Calculated properties

PET-OMAD-S (machine-learned potential) run on Li3PS4 (space group P-43m) finished: heat of formation = -0.92 eV per atom
r²SCAN run on AuHfTi (space group No. 164) finished: bulk resistivity × MFP, c direction = 13.89 10⁻¹⁶ Ω m²
r²SCAN run on aluminium(II) oxide (AlO) (space group No. 44), on the lattice of GaO (remark: without LO-TO splitting) finished: top zone-centre optical mode = 644 cm⁻¹
r²SCAN run on B20 CoSi (space group P213), -1.2% uniaxial strain along [110] finished: total energy per atom referenced to zero strain = 1.657 meV/atom, axial stress under uniaxial loading (tensile positive) = -4.222 GPa
LDA run on ScInN2 (space group P4/nmm) finished: theoretical bandgap energy = 0.27 eV
AM05+U run on InY3N (space group No. 221) finished: cell volume per atom = 21.6 Å3/atom
PBEsol run on Ni2In-type strontium difluoride finished: cell volume per atom = 13.8 Å3/atom [measured: SrF2 (Fm-3m): volume = 16.26 Å³/atom (diffraction)]
PET-OMat-S (machine-learned potential) run on Al5Cu (space group No. 164) (remark: without LO-TO splitting) finished: top zone-centre optical mode = 322 cm⁻¹
PBEsol run on Ge5C (space group P21), +1.5% uniaxial strain along [010] finished: cell volume per atom = 17.0 Å3/atom
PBEsol run on GaZnLa2 (space group No. 123) finished: cell volume per atom = 25.3 Å3/atom
HSE06 run on Rb4Se3S (space group P3m1) finished: cell volume per atom = 38.3 Å3/atom
N12 run on AlIn2P2As (space group No. 156) finished: effective mass of electrons = 0.10 m0
SevenNet-l3i5+D3(BJ) (machine-learned potential) run on As2SSe2 (space group No. 166) (remark: without LO-TO splitting) finished: top zone-centre optical mode = 267 cm⁻¹
r²SCAN run on CaNiS2 (space group Cmcm) finished: heat of formation = -1.31 eV per atom
CHGNet 0.3.0 (machine-learned potential) run on δ′-NbN (space group P63/mmc), -0.75% uniaxial strain along [1-100] finished: cell volume per atom = 10.8 Å3/atom [measured: unstrained NbN (P63/mmc): volume = 10.55 Å³/atom (diffraction)]
r²SCAN run on WSrBa2O6 (space group No. 225) (remark: without LO-TO splitting) finished: top zone-centre optical mode = 849 cm⁻¹
r²SCAN run on GaInAu2Se2Te2 (space group No. 5) finished: softest optical mode frequency at q = 0 (negative if unstable) = -29.12 cm⁻¹
TASK run on L10 CuAu (space group No. 123) finished: density of states within about 0.2 eV of the Fermi energy = 0.271 states/eV per atom, average Fermi velocity = 10.55 10⁵ m/s
HSE06+D3 run on oxygen difluoride (OF2) (space group No. 141) finished: mass density = 1.730 g/cc
PBEsol run on NiRhCaGe2 (space group No. 119), on the lattice of CaRhNiSi2 finished: softest optical mode frequency at q = 0 (negative if unstable) = 129.2 cm⁻¹
PBEsol run on KRb2CsH4 (space group No. 123), -3% biaxial strain in the (001) plane (remark: without LO-TO splitting) finished: top zone-centre optical mode = 711 cm⁻¹
r²SCAN run on CoIrGe2 (space group Pmn21) finished: cell volume per atom = 14.5 Å3/atom
OFR2 run on Rh2YB2 (space group No. 70) (remark: doubtful: it includes the strain energy of another functional's geometry) finished: heat of formation = -0.73 eV per atom
r²SCAN run on Al3Rh2Ti (space group No. 123), +0.75% biaxial strain in the (001) plane finished: softest optical mode frequency at q = 0 (negative if unstable) = 116.3 cm⁻¹
rev-vdW-DF2 run on CdI2-type silicon(IV) sulfide, at 4.5 GPa finished: softest optical mode frequency at q = 0 (negative if unstable) = 248.4 cm⁻¹, κl,avg (300 K) = 30.38 W/(m·K), lattice thermal conductivity perpendicular to the c axis at 300 K = 40.83 W/(m·K), lattice thermal conductivity in the c direction at 300 K = 9.468 W/(m·K), orientation-averaged phonon thermal conductivity at 300 K for isotopically pure material = 31.01 W/(m·K)
r²SCAN run on SnAu2Mg (space group No. 6) finished: lattice parameter along the a axis = 3.522 Å, lattice constant b = 4.288 Å, unit cell dimension c = 5.562 Å, mass density = 11.05 g/cc, average nearest-neighbor distance ⟨dNN⟩ = 2.783 Å, conventional unit-cell parameter β = 106.1 deg
BEEF-vdW run on AgYSSe (space group No. 35) finished: heat of formation = -1.32 eV per atom
Stillinger-Weber (force field) run on Zn3CdSe3Te (space group No. 8) finished: softest optical mode frequency at q = 0 (negative if unstable) = 69.60 cm⁻¹
MACE-MPA-0 (machine-learned potential) run on ZnCdTe2 (space group No. 160) finished: cell volume per atom = 33.2 Å3/atom
Stillinger-Weber (force field) run on ZnHgSeTe (space group No. 156) (remark: without LO-TO splitting) finished: top zone-centre optical mode = 308 cm⁻¹
PBEsol run on Cu2MgSr (space group No. 160) finished: bulk modulus B = 39 GPa
r²SCAN run on Sr3Ba3P3ICl2 (space group No. 8), -1.2% biaxial strain in the (001) plane finished: softest optical mode frequency at q = 0 (negative if unstable) = 60.17 cm⁻¹